DFT results

crystal  symmetry  system  method  remark  result  measured
MoN2Ta  Imm2  -  SevenNet-0 (machine-learned potential)  -  formation energy -0.66 eV per atom  -
rhombohedral GeTe  -  under 4.5 GPa  PET-OMAD-S (machine-learned potential)  doubtful  c44 67.07 GPa; ν_VRH 0.304; longitudinal acoustic velocity (polycrystalline average) 4.169 km/s; aggregate shear-wave velocity VS 2.210 km/s; elastic Debye temperature θD 255.5 K  GeTe (R3m) at ambient pressure: longitudinal speed of sound 3.3 km/s (polycrystal, resonant ultrasound spectroscopy), transverse speed of sound 1.8 km/s (polycrystal, resonant ultrasound spectroscopy); GeTe (rhombohedral, R3m) at ambient pressure: Poisson's ratio 0.25 (ceramic, 300 K, derived from ultrasonic sound velocities), Debye temperature 215.3 K (ceramic, 300 K, from elastic constants, derived from ultrasonic sound velocities)
hexagonal ReB2  P63/mmc  +1% uniaxial strain along [0001]  DFT-PBE  -  mean atomic volume 9.2 Å³ per atom  unstrained ReB2 (P63/mmc): volume 9.08 Å³/atom (diffraction)
zinc-blende AlSb  -  under 4 GPa  DFT-PBEsol  -  computed energy gap 1.02 eV  AlSb (sphalerite, F-43m) at ambient pressure: band gap 1.58 eV (300 K, indirect)
BaF6Ti  R-3m  cell parameters taken from BaGeF6  DFT-r2SCAN  -  Hill-averaged shear modulus GH 32.12 GPa; modulus of elasticity (Hill average) 84.19 GPa; c11 131.6 GPa; c12 54.32 GPa; c13 35.28 GPa  -
LaPbPd2  P4/mmm  -  optB88-vdW  -  mean atomic volume 23.2 Å³ per atom  -
AuGa2  Fm-3m  +2.4% uniaxial strain along [001], other dimensions held  DFT-PBEsol  -  (ρλ)_ab 10.42 10⁻¹⁶ Ω m²; c-axis resistivity scaling figure of merit (ρ0λ) 9.785 10⁻¹⁶ Ω m²; energy difference ΔE with respect to the unstrained lattice 3.098 meV/atom; axial stress under uniaxial loading (tensile positive) 2.243 GPa  -
LiSe2Y  R-3m  -  DFT-PBEsol  -  total (electronic + ionic) dielectric constant 18.2  -
zinc-blende SeZn  F-43m  -  GW (G₀W₀@PBEsol)  -  computed energy gap 2.23 eV  band gap 2.58 eV (298 K, direct)
spinel GeMg2O4  -  -  rigid-ion Morse (force field)  -  mean atomic volume 10.4 Å³ per atom  volume 10.01 Å³/atom (diffraction)
AgLiMgSn  F-43m  -  LDA (VWN)  -  density of states within about 0.2 eV of the Fermi energy 0.187 states/eV per atom; mean Fermi velocity ⟨vF⟩ 8.935 10⁵ m/s  -
metacinnabar (HgS)  -  -  DFT-PBEsol  -  Hill-averaged shear modulus GH 15.88 GPa; modulus of elasticity (Hill average) 43.79 GPa; c11 71.12 GPa; c12 54.68 GPa; c44 24.63 GPa; ν_VRH 0.379  C11 81.3 GPa (cubic), C12 62.2 GPa (β, 300 K), C44 26.4 GPa (cubic)